Calculated properties

Task: estimate the CHGNet 0.3.0 (machine-learned potential) result for cubic perovskite NbSrO3 ((111) in-plane biaxial strain of +1.6%).
Answer: energy relative to the unstrained structure 3.293 meV/atom and half-trace of the in-plane stress tensor (compression negative) 2.421 GPa

Task: estimate the MACE-MPA-0 (machine-learned potential) result for Ag2CoY8 in #12.
Answer: average volume per atom 27 Å3/atom

Q: What does HSE12s give for NiCu3V12 in #139?
A: The calculated energy gap is 0.0 eV.

Task: estimate the DFT-PBEsol result for Sc3O in #167.
Answer: DOS within ~0.2 eV of EF 1.092 states/eV per atom

Task: estimate the PET-OMat-S (machine-learned potential) result for ZnCd2S2Te in #156.
Answer: average volume per atom 27 Å3/atom

Task: estimate the PET-OMat-S (machine-learned potential) result for Cr2Nb3 in #123.
Answer: K0 192 GPa

Q: What does HSEsol give for SnNi2PtSc4 in #166?
A: The K0 is 117 GPa.

Q: What does MACE-MPA-0 (machine-learned potential) give for AgTbLa2 in #139?
A: The E_form is -0.1 eV/atom.

Task: estimate the DFT-r2SCAN result for BiCs3As6Se12 in #147.
Answer: E_form -0.5 eV/atom

Task: estimate the HSE06+D3 result for β-TeO2 in #61 (external pressure of 4 GPa).
Answer: calculated Eg (direct) 3.238 eV
Measurements on TeO2 (Pbca) at ambient pressure find an optical gap of 3.7 eV (optical absorption).

Task: estimate the DFT-PBEsol result for TaSbRh6 in #123.
Answer: average volume per atom 15 Å3/atom

Q: What does MS-B86bl give for AlFeCu2O4 in #164?
A: The largest local spin magnetic moment μ_spin is 1.012 μ_B.